{"compound": "Sn2GeZnO4", "space_group": "Pm", "system": "2D slab, 2L", "method": "r2SCAN+rVV10", "hole mass (harmonic mean over directions) [m_e]": 0.914}
{"compound": "t-ZrO2", "system": "(100) facet, 10.9-Å-thick slab", "method": "PBE", "mean distance to the nearest neighbour [Å]": 2.039, "distance between the film's outermost nuclei [Å]": 9.460, "shortest distance between two atoms [Å]": 2.010}
{"compound": "ordered Ga0.8Al0.2P0.4As0.6", "space_group": "I-4m2", "method": "r2SCAN", "calculated band gap [eV]": 1.71}
{"compound": "α-Bi", "method": "r2SCAN+D3(BJ)-ATM", "volume [Å³ per atom]": 35.8, "expt.": "volume = 34.99 Å³/atom (4 K, diffraction)"}